BaZn2(AsO4)2 (P21/c): theory against experiment

Volume. Calculations give 16.22 Å³/atom with HSE06 and 16.01 Å³/atom with r2SCAN. In the lab it is 15.90 Å³/atom (diffraction).